| Formula | Symmetry | Case | Method | Remark | Volume per atom [Å³ per atom] | experimental value |
|---|---|---|---|---|---|---|
| SnBa₂F₈ | #12 | - | MS1 | - | 18.7 | - |
| Ga₂CuAgTe₃S | #8 | +1.5% biaxial strain in the (001) plane | HISS | - | 26.6 | - |
| Cs2CdS2 | Ibam | -1.6% biaxial strain in the (010) plane | MACE-MPA-0 (machine-learned potential) | - | 35.4 | - |
| GaAlBaB₂O₇ | #146 | +1.2% uniaxial strain along [11-20] | r2SCAN | - | 15.2 | - |
| NaIrTe2 | P63/mmc | -1.5% biaxial strain in the (0001) plane | PBE0 | - | 25.5 | - |
| CrLu₂O₆ | #121 | - | PET-MAD-S 1.6 (machine-learned potential) | - | 12.8 | - |
| NiLaAs | #109 | - | MACE-MPA-0 (machine-learned potential) | - | 20.7 | - |
| Ir₂TaTi | #6 | - | optB88-vdW | - | 16.0 | - |
| BaAl2Ge2 | Fmmm | - | BEEF-vdW | doubtful: it relaxed to a cell whose proportions differ from the given one's by over 8% | 24.1 | BaAl2Ge2 (I4/mmm): volume = 23.56 Å³/atom (diffraction) |
| indium bismuthide | #216 | - | PBEsol | - | 37.9 | InBi (P4/nmm): volume = 29.88 Å³/atom (diffraction) |
| CuHg2InSe4 | I-4 | +0.5% biaxial strain in the (001) plane | SevenNet-0 (machine-learned potential) | - | 28.1 | - |
| Zr10AgAu | C2/m | - | PBEsol | - | 21.0 | - |
| Rb2PdAuF6 | Fm-3m | - | r2SCAN+rVV10 | - | 16.3 | - |
| Co₂LuGe₂ | #139 | - | HISS | - | 14.8 | - |
| Zr2CO | R-3m | -1% uniaxial strain along [0001] | HISS+SOC | - | 12.4 | - |
| vanadium disulfide | #166 | +0.8% biaxial strain in the (0001) plane | LDA | - | 16.3 | - |